fcc Ir in Fm-3m, +1.6% biaxial strain in the (111) plane, other dimensions held / r2SCAN meta-GGA / resistivity from phonons at 300 K (in the basal plane): 5.669 μΩ cm / resistivity from phonons at 300 K (along c): 5.692 μΩ cm / electron-phonon coupling constant λ: 0.482 / electrons' mean free path at 300 K: 7.218 nm [measured: unstrained Ir (Fm-3m): resistivity 5.1 μΩ cm (295 K, residual resistivity subtracted), electron–phonon coupling constant 0.33 (by McMillan's formula, from Tc and Debye temperature, assuming mu* = 0.13); unstrained Ir (fcc, Fm-3m): resistivity 5.3 μΩ cm (273 K)]
InTi$_2$Hf$_3$ in Cmmm, P = 6 GPa / DFT (PBEsol) / density of states within about 0.2 eV of the Fermi level: 1.202 states/eV per atom
RbAuSeTe2 in C2/c / r2SCAN meta-GGA / mean electron mass: 0.63 electron masses
IrNi$_7$Ta$_4$ in C2/m / r2SCAN+rVV10 / energy of formation: -0.21 eV per atom
titanium diselenide in Fd$\bar{3}$m / LC-ωPBE / calculated band gap: 3.69 eV [measured: TiSe2 (1T, normal state (1x1x1), P-3m1): band gap 0.07 eV (300 K, earlier equilibrium experiments)]
PdIn in Pm-3m, +1.6% uniaxial strain along [110], other dimensions held / HSE06 hybrid DFT / density of states within about 0.2 eV of the Fermi level: 0.268 states/eV per atom / mean Fermi velocity: 12.86 10⁵ m/s / energy relative to the unstrained cell: 2.886 meV/atom / uniaxial stress, positive in tension: 3.130 GPa
Sc2RuAg2 in I4/mmm / PET-OMat-S (machine-learned potential) / energy of formation: -0.44 eV per atom
ZnSe in P3m1, on the lattice of ZnS / HSE06 hybrid DFT / calculated band gap: 3.18 eV [measured: unstrained ZnSe (F-43m): band gap 2.7 eV (bulk)]
Cu$_2$MgGeTe$_4$ in I$\bar{4}$2m, P = 6 GPa / r2SCAN meta-GGA / lattice constant a: 5.985 Å / lattice constant c: 11.55 Å / density: 5.898 g/cm³ / mean distance to the nearest neighbour: 2.528 Å / shortest distance from Ge to its first shell of neighbours: 2.566 Å / longest distance from Ge to its first shell of neighbours: 2.566 Å
B3AlAsSb3 in R3m / HSE06 hybrid DFT / volume: 19.3 Å³ per atom
I$_4$Br$_3$F in Imm2 / HSE06+D3(BJ) / bulk modulus: 11 GPa
BeCd$_3$S$_2$Se$_2$ in R3m / PET-OMat-S (machine-learned potential) / elastic constant C44: 16.05 GPa / Poisson's ratio (Hill average): 0.346 / longitudinal speed of sound in a polycrystal: 4.017 km/s / transverse speed of sound in a polycrystal: 1.951 km/s / elastic Debye temperature: 223.8 K
InNi$_2$Nb in P4/mmm / DFT-LDA / density of states within about 0.2 eV of the Fermi level: 0.764 states/eV per atom / mean Fermi velocity: 3.001 10⁵ m/s
Ga2SbN2As in P3m1, on the lattice of Ga2AlN2As / HSE06 hybrid DFT / density of states within about 0.2 eV of the Fermi level: 0.247 states/eV per atom
In2Ga2AsP3 in R3m, at 2 GPa / r2SCAN meta-GGA (remark: without LO-TO splitting) / top optical phonon: 485 cm⁻¹
SnNb in P2$_1$3 / PBEsol+DMFT / largest lasting moment of a d shell in the paramagnet: 0.109 μB / largest instantaneous moment of a d shell: 1.771 μB / mass enhancement of the quasiparticles: 1.120